{"formula": "Sr2OI2", "sg": "Ibam", "xc": "r²SCAN", "theoretical smallest direct gap [eV]": 4.014}
{"formula": "PbCdSTe", "sg": "R3m", "xc": "HISS", "theoretical smallest direct gap [eV]": 2.373, "hole mass (harmonic mean over directions) [m_e]": 0.485}
{"formula": "kesterite copper zinc germanium sulfide", "sg": "I-4, no. 82", "xc": "rev-vdW-DF2", "theoretical smallest direct gap [eV]": 0.294, "measured": "band gap 2.25 eV (single crystal, spectroscopic ellipsometry at room temperature)"}
{"formula": "strontium nitride", "sg": "R-3c, no. 167", "xc": "LDA (VWN)", "theoretical smallest direct gap [eV]": 0.307}
{"formula": "Rb2CdF2I2", "sg": "I4/mmm, no. 139", "case": "-1.5% biaxial strain parallel to (001), zero out-of-plane strain", "xc": "SOGGA", "theoretical smallest direct gap [eV]": 2.490}
{"formula": "chalcopyrite silver aluminum selenide", "case": "under 0.5 GPa", "xc": "HISS+SOC", "theoretical smallest direct gap [eV]": 2.759, "measured": "AgAlSe2 (chalcopyrite, I-42d) at ambient pressure: band gap 2.55 eV"}
{"formula": "MgPb7SSe7", "sg": "P3m1, no. 156", "xc": "r²SCAN", "remark": "doubtful: the cells may differ in a second way, such as a distortion that only some of them made, so their differences needn't come from the stated change", "theoretical smallest direct gap [eV]": 1.562}
{"formula": "RbNaZnS2", "sg": "C2/c, no. 15", "case": "shear strain of +1.8% between the [010] and [100] directions", "xc": "HSE", "theoretical smallest direct gap [eV]": 3.445}
{"formula": "Mg2CdHgZnSe5", "sg": "Cm, no. 8", "case": "keeping the Mg2CdHgZnS5 lattice", "xc": "HSE", "theoretical smallest direct gap [eV]": 2.393}
{"formula": "CdSnGe2O6", "sg": "R3", "xc": "rVV10", "remark": "doubtful: it relaxed to a cell whose proportions differ from the given one's by over 8%", "theoretical smallest direct gap [eV]": 1.835}
{"formula": "MgHg2S3", "sg": "Cc", "xc": "HSE", "theoretical smallest direct gap [eV]": 1.615}
{"formula": "zinc blende boron phosphide", "case": "-3.6% strain along the [001] axis, no transverse cell relaxation", "xc": "HSE", "theoretical smallest direct gap [eV]": 4.021, "measured": "BP (F-43m): smallest direct gap 4.25 eV (film, photo- and electroreflectance)"}